Simulation summary

neodymium hexaboride (NdB6) in Pm-3m was studied in B3LYP, where its bulk modulus equals 176 GPa. Measurements on it find a bulk modulus of 205 GPa (200 K, from elastic constants).
Within SCAN, alpha-ZrSi in Pnma is found to have a volume of 18 Å³ per atom. As measured, ZrSi (Pnma) has a volume of 17.41 Å³/atom (diffraction).
Within B3LYP, Cs3Nb2AsSe11 in Cc (structure from r2SCAN with the rVV10 vdW correction) is found to have a computed band gap of 2.3 eV.
α-potassium bifluoride in I4/mcm was studied in r²SCANh, where its computed least direct gap equals 9.09 eV.
Within AM05, scheelite-type hafnium germanate is found to have a computed band gap of 4.3 eV.
Within PBE0, ErPO4 in I41/amd is found to have a highest phonon at Γ with LO-TO splitting of 1209 cm⁻¹.
lanthanum hexaboride (LaB6) in Pm-3m was studied in DFT-r2SCAN, where its volume equals 10 Å³ per atom. Measurements on it find a volume of 10.26 Å³/atom (diffraction).
Within HISS, chalcopyrite silver indium sulfide in I-42d (at the r2SCAN geometry) is found to have a computed band gap of 1.9 eV. In experiments on AgInS2 (I-42d), the band gap is 1.88 eV (chalcopyrite, 300 K, direct).